Calculated properties

Cs6Pd2Pt [Cmcm] by PBE → volume 42.9 Å³ per atom
LiCrMoCl7 [C2] by r2SCAN (remark: the magnetic order is undecided) → largest atomic moment 2.73 μB, magnetisation 0.00 T, lead of parallel spins over the best other order -26 meV per magnetic atom
KO [Immm] by PBE → volume 19.9 Å³ per atom; vs lab value: KO (Cmce): volume 19.10 Å³/atom (diffraction)
Cs6Fe2O5 [Cm] by r2SCAN+rVV10 → volume 25.0 Å³ per atom
Sc2V3C5 [C2/m] by PBE → shear modulus 156 GPa, Young's modulus 380 GPa
LiBaBO3 [P21/c] by r2SCAN → formation energy -2.83 eV per atom
LaMoN3 [Pna2_1] by r2SCAN+rVV10 → volume 13.0 Å³ per atom
Ti2Nb7V [P4mm] by PBE → formation energy 0.04 eV per atom